First-principles data

| formula | space group | case | functional | volume [Å3/atom] | measured |
|---|---|---|---|---|---|
| In3AlN3As | Cm | - | Hartree-Fock | 17 | - |
| rhombohedral LaAlSb2S6 | R3m, No. 160 | - | LDA | 23 | - |
| TiTaNi2Si2 | Amm2 | - | rVV10 | 14 | - |
| orthorhombic Ba2Zn3S5 | Cmmm, No. 65 | - | r²SCAN | 25 | - |
| Cd2Zn3S2Te3 | R3m | - | Stillinger-Weber (force field) | 27 | - |
| CaPdH6 | R-3m | - | PBEsol | 9 | - |
| orthorhombic Hf2CN | Pnnm, No. 58 | - | PET-MAD-S 1.6 (machine-learned potential) | 12 | - |
| tetragonal LaY2Sn | P4/mmm, No. 123 | - | LDA | 28 | - |
| tetragonal Ta2RhCu | P4/mmm, No. 123 | - | LDA | 15 | - |
| lithium niobite (LiNbO2) | - | -1% isotropic strain within the (10-10) plane | SOGGA | 9 | unstrained LiNbO2 (P63/mmc): volume 9.66 Å³/atom (diffraction) |
| In5Ga | C2/m | - | HSE06 | 25 | - |
| tetragonal ordered Mg0.5Zn0.5O | P4/mmm, No. 123 | - | r²SCAN | 10 | - |
| tetragonal PtPd2Al | P4/mmm, No. 123 | - | r²SCAN-L | 15 | - |
| MgCd3S2Se2 | R3m | -1% biaxial strain in the (0001) plane | LDA | 20 | - |
| Ru2Co | P-62m | - | vdW-DF2 | 14 | - |
| hexagonal Y3LiNiCuAl3 | P-6, No. 174 | - | MS0 | 19 | - |